DFT results

compound  space group  case  functional  remark  result  experiment
Ga$_5$AlP$_5$As  Cm, monoclinic  biaxially strained by +1% in the (001) plane  LDA  -  harmonic average of the effective mass of holes over crystal directions 0.222 m_0; E(ε) − E(0) 1.874 meV per atom; direction-averaged in-plane stress σ$_{ip}$ (positive for tension) 1.558 GPa  -
cubic BaFeO3  Pm-3m  no spin  GGA-PBEsol  -  energy difference E − E(FM start) 950.0 meV per Fe atom  -
HfTiSi$_4$  F222, orthorhombic  -  GGA-PBE  -  electronic DOS in a window of about ±0.2 eV centered on the Fermi energy 0.353 states/eV per atom  -
Nb$_2$V$_2$CN$_3$  Cmmm, orthorhombic  -  PET-MAD-S 1.6 (machine-learned potential)  -  frequency of the lowest Γ-point optical mode (negative values denote imaginary frequencies) 131.6 1/cm  -
TiMoRu$_2$  P4/mmm, tetragonal  -  GGA-PBEsol  -  mean atomic volume 14.2 Å3/atom  -
MnBi$_2$Te$_4$  -  2D sheet, in-plane ε$_{xx}$ = ε$_{yy}$ = +0.8%  HSE06  -  maximum atom-resolved spin moment 4.437 μ_B  -
AgInSn  F$\bar{4}$3m, cubic  -  GGA-PBEsol  -  frequency of the lowest Γ-point optical mode (negative values denote imaginary frequencies) 81.10 1/cm  -
Co$_5$Pd$_2$  C2/m, monoclinic  biaxially strained by +1.5% in the (100) plane  GGA-PBEsol  -  longest Co–X distance (X = first-shell neighbor) 2.824 Å; out-of-plane strain ε$_⊥$ for the (100) orientation -1.145 %  -
cubic tungstic oxide  -  -  rVV10  without LO-TO splitting  top zone-centre optical mode 574 1/cm  -
wurtzite cadmium(II) selenide  P6$_3$mc, hexagonal  -1.5% uniaxial strain parallel to [0001]  optB88-vdW  -  E(ε) − E(0) 1.100 meV per atom; tension-positive uniaxial stress -0.776 GPa  -
GaAl5As6  Pmm2  +2% uniaxial strain along [010]  GGA-PBEsol  -  calculated lowest direct band-gap energy E$_{dir}$ 1.186 eV  -
SrCaHg$_4$Bi$_4$  P2/m, monoclinic  -  PW91  doubtful  electronic DOS in a window of about ±0.2 eV centered on the Fermi energy 0.361 states/eV per atom  -
Ge$_3$Si$_3$N$_8$  C2, monoclinic  +1.2% uniaxial strain parallel to [100]  GGA-PBE  -  calculated lowest direct band-gap energy E$_{dir}$ 2.794 eV  -
TaNbV$_2$O$_{10}$  Pm, monoclinic  -  GGA-PBE  -  harmonic average of the effective mass of holes over crystal directions 2.646 m_0  -
TaAl2  P6222  at 4 GPa  EAM (force field)  -  mean atomic volume 16.9 Å3/atom  -
zinc-blende gallium monophosphide  F$\bar{4}$3m, cubic  biaxially strained by +0.8% in the (001) plane  GGA-PBE  -  static dielectric constant 13.1  unstrained GaP (cubic, F-43m): static permittivity 11.1
W$_3$Mo$_2$Si$_{10}$  C2/m, monoclinic  -  PET-OMat-S (machine-learned potential)  -  K$_0$ 210 GPa  -
ScBa$_2$NbO$_6$  P4/mmm, tetragonal  constrained to the ScPb$_2$NbO$_6$ lattice  MACE-MPA-0 (machine-learned potential)  -  frequency of the lowest Γ-point optical mode (negative values denote imaginary frequencies) -121.1 1/cm  -
Sb$_2$SeTe$_2$  -  2D sheet, in-plane ε$_{xx}$ = ε$_{yy}$ = -0.8%  HSE06@PBE  doubtful  electron affinity 3.69 eV  -
Li$_6$PBi  P$\bar{6}$m2, hexagonal  -  PBE0  -  calculated electronic band gap 1.32 eV  -
YScAlN$_3$  P3m1, trigonal  -  PET-MAD-S 1.6 (machine-learned potential)  -  modulus of rigidity (Hill average) 121.9 GPa; E$_{Hill}$ 300.8 GPa; C11 356.7 GPa; C12 124.2 GPa; C13 78.63 GPa; C33 422.7 GPa  -
Li2TaNbO6  R-3  +2% biaxial strain in the (0001) plane  GGA-PBEsol  doubtful  harmonic average of the effective mass of holes over crystal directions 1.814 m_0  -
Tl$_6$NbAsSe$_8$  P$\bar{4}$3m, cubic  biaxially strained by -3% in the (001) plane  HSE06@PBE  -  calculated lowest direct band-gap energy E$_{dir}$ 1.474 eV  -
La$_3$Sc$_3$Hg$_2$C$_2$  P$\bar{4}$m2, tetragonal  constrained to the La$_3$Sc$_3$Tl$_2$C$_2$ lattice  GGA-PBEsol  -  electronic DOS in a window of about ±0.2 eV centered on the Fermi energy 0.793 states/eV per atom  -
L12 LaPb$_3$  Pm$\bar{3}$m, cubic  biaxially strained by -2% in the (001) plane  GGA-PBEsol  -  electronic DOS in a window of about ±0.2 eV centered on the Fermi energy 0.635 states/eV per atom; direction-averaged in-plane stress σ$_{ip}$ (positive for tension) -1.267 GPa  -
LiBiBr$_6$  R$\bar{3}$, rhombohedral  -  GGA-PBEsol  -  mean atomic volume 28.4 Å3/atom  -
molybdenum mononitride  I4/mmm, tetragonal  -  PBE+D3(BJ)  -  electronic DOS in a window of about ±0.2 eV centered on the Fermi energy 0.458 states/eV per atom; mean Fermi velocity ⟨v$_F$⟩ 4.835 10⁵ m/s; structural energy difference relative to the P63mc form 321.9 meV per atom  -
Sr2HgB2O6  R-3m  -3% biaxial strain in the (0001) plane, other dimensions held  HSE06@PBE  -  calculated lowest direct band-gap energy E$_{dir}$ 3.237 eV  -
hexagonal cadmium(II) telluride  -  -  GW (G₀W₀@PBE)  -  calculated lowest direct band-gap energy E$_{dir}$ 1.446 eV  CdTe (P63mc): band gap 1.47 eV (film, UV-Vis absorption)
Y$_6$SiC$_2$Pb  P4/mmm, tetragonal  -  GGA-PBE  -  calculated electronic band gap 0.00 eV  -
AlB$_5$P$_6$  Cm, monoclinic  -  GGA-PBE  -  average nearest-neighbor distance at the 4-coordinate Al site 2.259 Å  -
CoZnO$_2$  P3m1, trigonal  -  rigid-ion Morse (force field)  -  frequency of the lowest Γ-point optical mode (negative values denote imaginary frequencies) 55.12 1/cm  -